Within HSE06+D3, beryllium bromide (BeBr2) [Pca2_1] is found to have a calculated least direct gap of 5.20 eV and a density of 3.83 g/cm³. As measured, BeBr2 (orthorhombic, Ibam) has a density of 3.465 g/cm³ (298 K).

Within HSE, KAlTe2 [I-42d] is found to have a calculated least direct gap of 2.94 eV.

CsAuClF [C2/m] was studied in HSE, where its calculated least direct gap equals 4.82 eV, its density equals 4.08 g/cm³ and its energy above competing phases equals 31 meV/atom.

Mg3ZnO3F2 [P3m1] was studied in HSE, where its calculated least direct gap equals 5.40 eV.

c-BP was studied in HSE, where its calculated least direct gap equals 4.34 eV. When BP (F-43m) is measured, the smallest direct gap is 4.25 eV (film, photo- and electroreflectance).

Within HSE, rubidium silver tin telluride (Rb2Ag2SnTe4) [Fmm2] is found to have a calculated least direct gap of 1.27 eV, a density of 5.34 g/cm³ and an energy above competing phases of -9 meV/atom.

copper vanadium oxide (CuVO3) [R3c] was studied in HSE, where its calculated least direct gap equals 1.42 eV.

Within HSE, CsBrO4 [I4_1/amd] is found to have a calculated least direct gap of 5.61 eV.

Tl2AuTaTe4 [I-42m] was studied in HSE, where its calculated least direct gap equals 0.91 eV.

Within r²SCAN, sodium oxide (NaO3) [Imm2] is found to have a calculated least direct gap of 1.79 eV.

Within GGA-PBE, thallium mercury fluoride (TlHgF3) [Pm-3m] is found to have a calculated least direct gap of 3.61 eV.

Within r²SCAN, rhodium tantalum oxide (RhTaO4) [I4_1md] is found to have a calculated least direct gap of 1.35 eV.